Relaxed structures from a DFT study of interstitial Pd in InP (F-43m)

They can include metastable forms and reference structures, such as a clean host or a free molecule. Learned potentials proposed many of the starting structures, and made any amorphous part.

A periodic cell (In27P27Pd, charge +3, net moment 1 μB), relaxed in HSE06 with forces of up to 0.11 eV/Å left:
55
Lattice="-8.8286 0 8.8286 0 8.8286 8.8286 -8.8286 8.8286 0" pbc="T T T"
In -2.939 2.919 0.028
In -5.864 2.918 2.954
In -2.901 5.802 2.993
In -6.076 8.84 2.954
In -8.853 11.758 2.959
P -4.422 4.384 4.432
P -10.303 10.273 4.419
P -7.367 7.298 4.459
In -8.803 2.918 5.92
In -5.857 5.862 5.916
In -8.842 8.833 5.882
In -11.763 11.758 5.869
In -5.945 11.849 5.924
In -8.825 14.713 5.898
In -2.911 8.804 5.968
P -13.276 10.31 7.324
P -7.352 4.403 7.371
P -10.266 7.299 7.357
P -4.42 7.342 7.377
P -7.353 10.257 7.368
P -10.325 13.235 7.35
In -11.765 8.845 8.649
In -2.935 5.904 8.832
In -14.718 11.764 8.833
In -8.797 11.848 8.775
In -5.929 14.709 8.792
In -8.853 17.637 8.836
In -8.807 5.863 8.865
In -5.864 8.826 8.858
P -10.291 4.384 10.299
P -7.344 7.343 10.301
P -10.268 10.243 10.335
P -16.227 10.31 10.273
P -4.403 10.28 10.317
P -7.343 13.227 10.338
P -13.275 13.265 10.276
P -10.305 16.169 10.314
P -13.189 7.31 10.364
Pd -12.167 9.22 11.391
In -5.89 5.905 11.788
In -8.754 8.803 11.814
In -11.779 11.958 11.767
In -8.843 14.718 11.765
In -11.772 17.646 11.779
P -10.302 7.35 13.248
P -16.2 13.235 13.225
P -13.238 16.17 13.247
P -13.22 10.243 13.284
P -7.341 10.297 13.262
P -10.263 13.23 13.289
In -5.887 8.81 14.698
In -11.787 14.719 14.709
P -10.288 10.296 16.209
P -13.215 13.228 16.208
P -16.193 16.188 16.185

A periodic cell (In27P27Pd, charge +2), relaxed in HSE06 with forces of up to 0.14 eV/Å left:
55
Lattice="-8.8286 0 8.8286 0 8.8286 8.8286 -8.8286 8.8286 0" pbc="T T T"
In -2.937 2.918 0.021
In -5.874 2.918 2.956
In -2.92 5.816 2.976
In -6.046 8.864 3.002
In -8.85 11.758 2.957
P -4.422 4.386 4.43
P -10.303 10.273 4.42
P -7.374 7.293 4.456
In -8.811 2.913 5.912
In -5.867 5.855 5.916
In -8.834 8.832 5.89
In -2.933 8.805 5.946
In -11.767 11.757 5.873
In -8.827 14.721 5.894
P -13.265 10.299 7.33
P -10.322 13.24 7.347
P -7.353 4.389 7.371
P -10.27 7.294 7.351
P -4.425 7.339 7.376
P -7.351 10.275 7.368
In -11.718 8.869 8.677
In -2.94 5.898 8.832
In -14.716 11.749 8.836
In -8.794 11.871 8.798
In -8.845 17.637 8.835
In -8.808 5.857 8.856
In -5.872 8.825 8.852
P -10.293 4.388 10.302
P -13.21 7.322 10.345
P -7.347 7.338 10.299
P -16.222 10.3 10.287
P -10.253 10.257 10.295
P -4.406 10.283 10.315
P -7.332 13.243 10.335
P -13.27 13.252 10.281
P -10.304 16.165 10.312
Pd -12.16 9.203 11.398
In -5.89 5.898 11.782
In -8.776 8.806 11.791
In -11.777 11.922 11.765
In -8.843 14.71 11.77
In -11.774 17.643 11.777
P -10.307 7.349 13.243
P -16.203 13.24 13.227
P -13.239 16.166 13.247
P -13.258 10.256 13.299
P -7.348 10.286 13.258
P -10.275 13.22 13.278
In -11.781 14.71 14.707
In -14.716 17.637 14.705
In -14.746 11.871 14.751
P -10.294 10.285 16.203
P -13.216 13.241 16.218
P -16.189 16.18 16.191
In -14.726 14.726 17.646

A periodic cell (In27P27Pd, charge +2, net moment 2 μB), relaxed in DD-RSH-CAM with forces of up to 0.12 eV/Å left:
55
Lattice="-8.8286 0 8.8286 0 8.8286 8.8286 -8.8286 8.8286 0" pbc="T T T"
In -2.94 2.924 0.024
In -6.051 8.821 2.943
In -5.87 2.923 2.953
In -2.92 5.816 2.976
In -8.849 11.755 2.955
P -4.417 4.385 4.432
P -10.298 10.273 4.422
P -7.363 7.31 4.459
In -8.797 2.92 5.92
In -11.778 5.886 5.892
In -5.858 5.863 5.912
In -0.006 5.884 5.889
In -8.834 8.829 5.891
In -11.762 11.755 5.874
In -5.942 11.828 5.911
In -2.925 8.814 5.959
P -13.268 10.305 7.331
P -10.325 13.241 7.35
P -7.343 4.403 7.376
P -10.264 7.312 7.363
P -4.418 7.343 7.378
P -7.351 10.269 7.368
In -11.777 8.826 8.68
In -2.938 5.898 8.837
In -14.71 11.758 8.839
In -8.807 11.828 8.776
In -5.932 14.699 8.787
In -8.851 17.637 8.837
In -8.806 5.864 8.862
In -5.873 8.824 8.853
P -10.291 4.391 10.304
P -13.216 7.306 10.337
P -7.346 7.345 10.306
P -16.22 10.305 10.279
P -10.256 10.274 10.32
P -4.406 10.283 10.315
P -7.349 13.226 10.328
P -13.267 13.261 10.284
P -10.299 16.167 10.318
Pd -12.158 9.225 11.405
In -5.887 5.899 11.786
In -8.769 8.812 11.802
In -11.767 11.933 11.773
In -8.833 14.711 11.773
In -11.772 17.645 11.78
P -10.31 7.359 13.243
P -16.203 13.24 13.225
P -13.233 10.269 13.293
P -7.341 10.295 13.262
P -10.26 13.236 13.294
P -13.234 16.168 13.252
In -14.714 17.637 14.703
P -10.288 10.297 16.207
P -13.222 13.224 16.201
P -16.199 16.188 16.181

A periodic cell (In27P27Pd, charge +1, net moment 1 μB), relaxed in DD-RSH-CAM with forces of up to 0.11 eV/Å left:
55
Lattice="-8.8286 0 8.8286 0 8.8286 8.8286 -8.8286 8.8286 0" pbc="T T T"
In -2.945 2.932 0.059
In -5.889 5.88 0.064
In -8.813 8.849 0.057
In -5.885 2.931 2.991
In -8.802 5.879 2.986
In -2.949 5.872 2.989
In -11.762 8.84 2.983
In -5.886 8.783 2.987
In -8.862 11.767 2.986
P -4.416 4.399 4.46
P -7.356 7.338 4.47
P -10.303 10.288 4.465
In -8.806 2.929 5.942
In -5.885 5.869 5.928
In -14.708 8.837 5.938
In -8.852 8.799 5.914
In -11.772 11.771 5.925
In -0.021 5.964 5.961
In -2.925 8.839 5.957
In -5.938 11.803 6.058
P -7.351 4.404 7.404
P -10.313 7.327 7.391
P -4.428 7.36 7.389
P -13.229 10.289 7.397
P -7.39 10.256 7.408
P -10.297 13.235 7.399
In -2.901 5.969 8.847
In -14.699 11.769 8.846
In -8.844 5.864 8.858
In -11.784 8.803 8.857
In -5.888 8.826 8.877
In -8.834 11.773 8.874
P -10.308 4.405 10.341
P -13.236 7.338 10.345
P -7.382 7.348 10.321
P -10.289 10.254 10.323
P -4.42 10.281 10.346
P -13.211 13.247 10.292
P -7.355 13.218 10.345
P -16.165 10.305 10.361
P -10.27 16.19 10.365
In -5.877 6.009 11.813
In -8.822 8.824 11.825
In -11.63 11.804 11.782
Pd -14.305 12.134 12.195
P -10.319 7.362 13.276
P -13.252 10.267 13.284
P -7.352 10.282 13.289
P -16.236 13.243 13.3
P -10.255 13.246 13.31
P -13.218 16.201 13.304
In -11.782 14.686 14.748
P -10.289 10.3 16.244
P -13.233 13.244 16.262
P -16.165 16.191 16.251

A periodic cell (In27P27Pd), relaxed in DD-RSH-CAM:
55
Lattice="-8.8286 0 8.8286 0 8.8286 8.8286 -8.8286 8.8286 0" pbc="T T T"
In -2.909 2.911 0.013
In -5.865 5.866 0.007
In -2.902 0.008 2.904
In -5.88 2.937 2.943
In -0.011 2.91 2.911
In -8.813 5.882 2.939
In -2.94 5.881 2.943
In -5.881 8.816 2.941
P -4.41 4.406 4.415
P -7.353 7.351 4.418
P -10.294 10.289 4.415
In -5.866 0.001 5.867
In -8.817 2.937 5.886
In -11.687 5.894 5.889
In -5.882 5.881 5.886
In -0.005 5.867 5.868
In -8.825 8.826 5.886
In -2.939 8.817 5.885
In -5.893 11.688 5.893
In -11.769 11.764 5.882
P -7.355 4.41 7.36
P -10.286 7.373 7.38
P -4.414 7.352 7.358
P -13.239 10.294 7.355
P -7.375 10.285 7.38
P -10.3 13.234 7.353
In -5.884 2.935 8.819
In -8.828 5.882 8.831
In -2.937 5.883 8.816
In -11.778 8.838 8.84
In -5.882 8.828 8.83
In -8.839 11.781 8.841
P -10.295 4.407 10.3
P -13.237 7.348 10.303
P -7.376 7.373 10.29
P -16.173 10.28 10.29
P -10.309 10.307 10.312
P -4.41 10.291 10.3
P -13.234 13.231 10.279
P -7.349 13.233 10.303
P -10.278 16.166 10.283
In -5.889 5.892 11.691
In -8.839 8.838 11.78
In -11.785 11.784 11.785
P -10.3 7.349 13.242
P -13.235 10.275 13.239
P -7.352 10.295 13.243
P -16.223 13.21 13.208
P -10.277 13.23 13.236
P -13.207 16.225 13.207
Pd -14.376 14.363 14.388
P -10.286 10.281 16.177
P -13.205 13.209 16.226
P -16.173 16.17 16.177
In -17.638 17.644 17.64

A periodic cell (In27P27Pd, charge +4), relaxed in DD-RSH-CAM with forces of up to 0.11 eV/Å left:
55
Lattice="-8.8286 0 8.8286 0 8.8286 8.8286 -8.8286 8.8286 0" pbc="T T T"
In -2.937 2.919 0.035
In -6.096 8.819 2.92
In -5.855 2.918 2.955
In -2.888 5.794 3.004
In -11.773 8.822 2.952
In -8.854 11.755 2.964
P -4.419 4.383 4.435
P -10.303 10.272 4.418
P -7.362 7.302 4.464
In -8.798 2.924 5.924
In -5.852 5.866 5.916
In -8.845 8.836 5.879
In -11.76 11.755 5.869
In -5.96 11.832 5.919
In -8.822 14.705 5.904
In -2.901 8.805 5.981
P -13.288 10.318 7.321
P -7.352 4.413 7.37
P -10.261 7.303 7.361
P -4.42 7.344 7.377
P -7.351 10.248 7.37
P -10.332 13.235 7.354
In -11.798 8.828 8.627
In -5.894 2.945 8.831
In -2.936 5.91 8.838
In -0.031 8.808 8.84
In -8.799 11.833 8.756
In -5.944 14.693 8.77
In -8.807 5.869 8.87
In -5.858 8.829 8.862
P -10.285 4.382 10.3
P -7.343 7.346 10.298
P -16.23 10.316 10.264
P -4.401 10.281 10.318
P -7.347 13.22 10.344
P -13.281 13.271 10.272
P -10.306 16.171 10.317
P -13.169 7.319 10.386
P -10.283 10.232 10.351
Pd -12.159 9.225 11.405
In -5.89 5.911 11.789
In -8.741 8.806 11.821
In -11.778 11.969 11.759
In -8.846 14.721 11.764
P -10.297 7.355 13.25
P -16.197 13.235 13.22
P -13.236 16.172 13.245
P -13.205 10.232 13.275
P -7.338 10.304 13.264
P -10.259 13.233 13.297
In -5.886 8.808 14.693
In -11.79 14.724 14.707
P -10.283 10.303 16.21
P -13.208 13.217 16.201
P -16.197 16.194 16.184

A periodic cell (In27P27Pd, charge +3, net moment 1 μB), relaxed in DD-RSH-CAM with forces of up to 0.13 eV/Å left:
55
Lattice="-8.8286 0 8.8286 0 8.8286 8.8286 -8.8286 8.8286 0" pbc="T T T"
In -2.939 2.923 0.027
In -5.867 2.922 2.953
In -2.909 5.806 2.984
In -6.065 8.841 2.955
In -8.851 11.755 2.96
P -4.42 4.382 4.434
P -10.301 10.267 4.421
P -7.366 7.301 4.455
In -8.802 2.923 5.919
In -5.858 5.866 5.913
In -8.836 8.831 5.887
In -11.761 11.755 5.871
In -5.944 11.845 5.918
In -8.827 14.714 5.897
In -2.918 8.812 5.963
P -13.274 10.308 7.327
P -7.35 4.404 7.372
P -10.268 7.304 7.359
P -4.418 7.339 7.377
P -7.352 10.263 7.369
P -10.326 13.235 7.351
In -11.767 8.847 8.661
In -2.936 5.902 8.835
In -14.718 11.763 8.833
In -8.8 11.843 8.778
In -5.923 14.71 8.795
In -8.852 17.639 8.837
In -8.808 5.868 8.863
In -5.868 8.827 8.853
P -10.287 4.384 10.302
P -7.344 7.342 10.302
P -16.224 10.307 10.275
P -10.264 10.255 10.326
P -4.406 10.28 10.315
P -7.343 13.227 10.334
P -13.274 13.259 10.277
P -10.301 16.166 10.316
P -13.197 7.312 10.358
Pd -12.158 9.217 11.402
In -5.888 5.903 11.786
In -8.759 8.81 11.805
In -11.779 11.947 11.767
In -8.84 14.713 11.769
In -11.773 17.647 11.778
P -10.305 7.351 13.244
P -16.202 13.236 13.223
P -13.236 16.166 13.249
P -13.229 10.254 13.288
P -7.342 10.295 13.262
P -10.267 13.226 13.289
In -11.784 14.716 14.714
In -14.715 17.639 14.701
P -10.288 10.295 16.207
P -13.218 13.224 16.207
P -16.194 16.185 16.187

A periodic cell (In27P27Pd, charge +2), relaxed in DD-RSH-CAM:
55
Lattice="-8.8286 0 8.8286 0 8.8286 8.8286 -8.8286 8.8286 0" pbc="T T T"
In -2.937 2.919 0.02
In -5.875 2.918 2.955
In -2.923 5.82 2.972
In -6.04 8.861 3.001
In -8.85 11.757 2.956
P -4.422 4.387 4.429
P -10.302 10.272 4.421
P -7.374 7.293 4.457
In -8.811 2.912 5.913
In -5.866 5.856 5.916
In 0 5.893 5.893
In -8.833 8.831 5.891
In -2.934 8.808 5.943
In -11.768 11.756 5.873
P -13.264 10.298 7.331
P -10.322 13.239 7.346
P -7.352 4.389 7.371
P -10.27 7.293 7.351
P -4.424 7.341 7.376
P -7.352 10.277 7.367
In -11.719 8.866 8.683
In -2.94 5.897 8.831
In -14.715 11.749 8.837
In -8.796 11.868 8.801
In -8.844 17.636 8.834
In -8.808 5.857 8.857
In -5.872 8.826 8.851
P -10.294 4.388 10.302
P -13.215 7.322 10.339
P -7.347 7.34 10.299
P -16.22 10.298 10.288
P -10.255 10.264 10.296
P -4.406 10.283 10.315
P -7.332 13.242 10.334
P -13.269 13.251 10.281
P -10.304 16.165 10.312
Pd -12.158 9.202 11.399
In -5.89 5.897 11.782
In -8.78 8.809 11.79
In -11.775 11.92 11.767
In -8.843 14.709 11.771
In -11.774 17.643 11.778
P -10.307 7.349 13.243
P -16.203 13.239 13.227
P -13.239 16.166 13.247
P -13.257 10.263 13.297
P -7.348 10.286 13.258
P -10.273 13.221 13.28
In -11.781 14.709 14.708
In -14.716 17.636 14.706
In -14.744 11.868 14.75
P -10.295 10.284 16.203
P -13.216 13.24 16.218
P -16.189 16.179 16.19
In -14.725 14.726 17.647

A periodic cell (In27P27Pd), relaxed in DD-RSH-CAM with forces of up to 0.15 eV/Å left:
55
Lattice="-8.8286 0 8.8286 0 8.8286 8.8286 -8.8286 8.8286 0" pbc="T T T"
In -2.937 2.946 0.01
In -5.879 5.891 0.017
In -2.937 0.011 2.947
In -5.879 2.944 2.947
In -8.812 5.889 2.947
In -0.004 2.962 2.964
In -5.864 8.822 2.966
P -4.407 4.413 4.418
P -7.351 7.353 4.422
P -10.297 10.299 4.42
In -5.88 0.013 5.891
In -8.817 2.945 5.89
In -5.881 5.886 5.889
In -0.007 5.926 5.928
In -8.837 8.819 5.881
In -2.906 8.816 5.923
In -11.765 11.776 5.888
In -5.893 11.768 5.963
P -10.308 7.342 7.347
P -7.353 4.415 7.357
P -4.409 7.353 7.363
P -13.233 10.301 7.358
P -7.373 10.277 7.369
P -10.293 13.239 7.364
In -5.865 2.962 8.82
In -8.837 5.88 8.819
In -2.902 5.925 8.821
In -17.638 8.849 8.847
In -11.776 8.818 8.818
In -5.881 8.827 8.83
In -8.825 11.773 8.832
P -10.297 4.414 10.303
P -13.233 7.355 10.307
P -7.374 7.363 10.282
P -16.167 10.313 10.317
P -10.289 10.277 10.283
P -4.412 10.297 10.301
P -7.351 13.237 10.303
P -13.209 13.28 10.254
P -10.276 16.2 10.317
In -11.764 5.887 11.776
In -5.89 5.962 11.766
In -8.827 8.828 11.775
In -11.691 11.768 11.763
Pd -14.373 12.085 12.098
P -10.292 7.355 13.248
P -7.353 10.297 13.243
P -13.203 10.257 13.284
P -10.276 13.249 13.251
P -16.227 13.281 13.278
P -13.232 16.201 13.253
In -11.783 14.701 14.703
P -10.282 10.306 16.203
P -13.235 13.248 16.209
P -16.167 16.2 16.208

A periodic cell (In27P27Pd, charge +1, atomic moments summing to 0.6 μB), relaxed in r2SCAN+rVV10 with forces of up to 0.13 eV/Å left:
55
Lattice="-8.8286 0 8.8286 0 8.8286 8.8286 -8.8286 8.8286 0" pbc="T T T"
In -5.884 5.851 0.04
In -0.016 2.884 2.882
In -5.89 8.771 2.948
In -2.948 5.842 2.955
P -4.413 4.368 4.426
P -7.354 7.308 4.433
P -10.297 10.256 4.417
In -5.884 5.839 5.897
In -11.631 5.886 5.857
In -14.696 8.813 5.888
In -8.835 8.786 5.879
In -2.943 8.773 5.897
In -5.925 11.594 5.868
In -11.772 11.733 5.885
In -8.859 14.676 5.894
P -7.351 4.366 7.371
P -10.286 7.337 7.401
P -4.418 7.308 7.369
P -7.393 10.234 7.398
P -13.229 10.257 7.366
P -10.306 13.19 7.365
In -8.824 5.834 8.832
In -5.885 8.778 8.835
In -14.712 11.718 8.819
In -2.914 11.715 8.824
In -11.77 14.671 8.819
In -8.814 17.61 8.815
In -11.785 8.801 8.856
In -8.847 11.747 8.855
P -10.312 4.377 10.297
P -13.238 7.312 10.32
P -7.391 7.333 10.302
P -16.174 10.239 10.298
P -10.306 10.262 10.322
P -4.424 10.264 10.292
P -13.229 13.174 10.285
P -7.352 13.191 10.316
P -10.278 16.113 10.292
In -5.872 5.857 11.65
In -2.893 8.817 11.697
In -8.844 8.801 11.799
In -11.782 11.736 11.797
In -5.883 11.733 11.788
In -8.807 14.671 11.782
P -10.309 7.31 13.249
P -13.233 10.22 13.24
P -10.264 13.172 13.245
P -13.216 16.184 13.231
P -7.35 10.252 13.252
P -16.234 13.178 13.252
Pd -14.301 14.276 14.346
In -8.806 11.718 14.731
P -10.293 10.242 16.184
P -13.26 13.186 16.222
P -16.172 16.132 16.183
